Computed values

- RhAuGeS<sub>4</sub> (space group Imma), biaxial ε<sub>∥</sub> = -1.5%, (100) plane: r2SCAN volume 18 Å³ per atom
- Pb<sub>2</sub>TiSrO<sub>6</sub> (space group P4mm): r2SCAN volume 14 Å³ per atom
- orthorhombic-I ZrO2 (space group Pbca), -0.8% biaxial strain in the (001) plane: rigid-ion Morse (force field) volume 11 Å³ per atom; vs lab value: unstrained ZrO2 (P21/c): volume = 11.73 Å³/atom (298 K, diffraction)
- TiCu<sub>2</sub>N<sub>2</sub> (space group P-3m1): SevenNet-0 (machine-learned potential) volume 10 Å³ per atom